## ScBiAs2O8 in Pnc2
LDA results
V/N: 11.5 Å^3/atom

## CdSn3Se4 in P4/mmm
HSE06 results
V/N: 26.3 Å^3/atom

## CdGa2O4 in Fd-3m, at the lattice parameters of ZnGa2O4
HSE03 results
calculated lowest direct band-gap energy E_dir: 3.941 eV
measured: unstrained CdGa2O4 (Fd-3m): band gap 3.5 eV (powder, diffuse reflectance)

## Ti2Se in P63/mmc
PBEsol+DMFT results
largest long-lived d-shell local moment in the paramagnetic state: 0.127 Bohr magnetons
maximum equal-time d-shell moment: 1.630 Bohr magnetons
quasiparticle mass renormalization: 1.215

## CaHgCl2 in R-3m
PBEsol results
V/N: 31.9 Å^3/atom

## SrRuSi3 in I4mm
PBEsol results
calculated energy gap: 0.00 eV

## rhombohedral Al4C3, under biaxial strain of +2% in the (10-10) plane, other dimensions fixed
PBEsol results
E(ε) − E(0): 11.01 meV per atom
average in-plane stress (σxx + σyy)/2 (tensile > 0): 7.406 GPa

## Ru2PtAl3 in Cmmm
SCAN results
V/N: 13.1 Å^3/atom

## V3N in P6322
optB86b-vdW results
mean density of states in a window of roughly ±0.2 eV centred on EF: 1.169 states/eV per atom

## Cu2Co in P-3m1
HSE12 results
remark: doubtful
frequency of the lowest Γ-point optical mode (negative values denote imaginary frequencies): 65.43 cm^-1

## ordered Cs1.5Rb0.5AuAs in Pm
r²SCAN results
heat of formation: -0.62 eV per atom

## ordered In2.5Ga0.5P2Bi in P3m1
r²SCAN results
mean density of states in a window of roughly ±0.4 eV centred on EF: 0.125 states/eV per atom

## MgPt5 in Cmmm
r²SCAN results
heat of formation: -0.44 eV per atom

## Zn3In2O6 in R3m, under biaxial strain of +3% in the (0001) plane, other dimensions fixed
LDA results
E(ε) − E(0): 25.49 meV per atom
average in-plane stress (σxx + σyy)/2 (tensile > 0): 10.12 GPa

## NBrCl in P-1, +2.4% biaxial strain in the (100) plane, other dimensions held
GW (G₀W₀@HSE06) results
calculated energy gap: 5.02 eV

## Cu3Al2 in I4/mmm
r2SCAN-L results
remark: doubtful: it includes the strain energy of another functional's geometry
heat of formation: -0.19 eV per atom
measured: Cu3Al2 (phase not stated): formation enthalpy -26.2 kcal/mol (298 K)

## TiNbRu6 in P4/mmm
PET-OMAD-S (machine-learned potential) results
elastic constant C44: 142.0 GPa
νH: 0.324
aggregate compressional wave velocity VP: 6.050 km/s
transverse elastic wave velocity in the polycrystal: 3.088 km/s
Debye characteristic temperature from elastic data: 427.2 K

## BaCuTe2 in I-4m2
SCAN+rVV10 results
heat of formation: -0.96 eV per atom

## CrNiIrPt in Pmmm
r²SCAN results
theoretical density: 15.60 g/cm3
mean nearest-neighbour distance: 2.626 angstrom
cell length a: 3.628 angstrom
unit-cell parameter b: 3.798 angstrom
c-axis length: 3.848 angstrom
mean distance d_avg of the 12 nearest atoms from the Cr site: 2.658 angstrom

## ordered Cd0.25Zn0.75Se0.75Te0.25 in Cm, uniaxially strained by -1.5% along [001]
r²SCAN results
calculated energy gap: 0.90 eV

## MgPb3Se3Te in R3m, on the lattice of CdPb3Se3Te
GFN1-xTB (tight binding) results
frequency of the lowest Γ-point optical mode (negative values denote imaginary frequencies): 41.98 cm^-1

## ordered Hf1.5ZrTi0.5Sn in Fmmm
PET-OMat-S (machine-learned potential) results
GH: 28.95 GPa
Young's modulus (Voigt–Reuss–Hill average): 79.34 GPa
ω_max(Γ) of the simulation cell: 182.3 cm^-1
energy of mixing ΔE_mix (reference states: Zr5TiSn2 and Hf5TiSn2, both in space group I4/mmm): 0.327 meV per atom
νH: 0.370
aggregate compressional wave velocity VP: 3.804 km/s

## zinc-blende MgSe, (111) biaxial strain, ε = -2.4%
GLLB-SC results
calculated energy gap: 4.97 eV
measured: unstrained MgSe (zincblende, F-43m): band gap 4.0 eV

## CaFe2Al3 in P4/mmm, at the lattice parameters of CaRu2Al3
PBEsol results
magnetic moment: 0.55 μB per atom

## TiAs2S6 in R3
HSE06+D3 results
V/N: 24.4 Å^3/atom

## CsAcSeTe in R3m
r²SCAN results
theoretical density: 5.510 g/cm3
mean nearest-neighbour distance: 3.357 angstrom
cell length a: 4.759 angstrom
c-axis length: 26.11 angstrom
mean distance d_avg of the 6 nearest atoms from the Cs site: 3.793 angstrom

## PtIn in P63/mmc
OFR2 results
mean density of states in a window of roughly ±0.2 eV centred on EF: 0.329 states/eV per atom
⟨vF⟩: 8.764 10⁵ m/s

## Ba2SeH2 in P-3m1, P = 8 GPa
PET-MAD-S 1.6+D3(BJ) (machine-learned potential) results
V/N: 22.5 Å^3/atom

## TiNb3C2P2 in P3m1
PBEsol results
elastic constant C33: 406.6 GPa
elastic constant C44: 210.2 GPa
νH: 0.228
aggregate compressional wave velocity VP: 8.166 km/s
transverse elastic wave velocity in the polycrystal: 4.848 km/s
Debye characteristic temperature from elastic data: 679.1 K

## FrTl2NbSe4 in I-42m
PET-MAD-S 1.6 (machine-learned potential) results
heat of formation: -0.92 eV per atom

## Au2AgZn in P4/mmm, at 6 GPa
PBEsol results
mean density of states in a window of roughly ±0.2 eV centred on EF: 0.261 states/eV per atom
⟨vF⟩: 10.91 10⁵ m/s

## Pt2Al in I4/mmm
PBEsol results
V/N: 14.4 Å^3/atom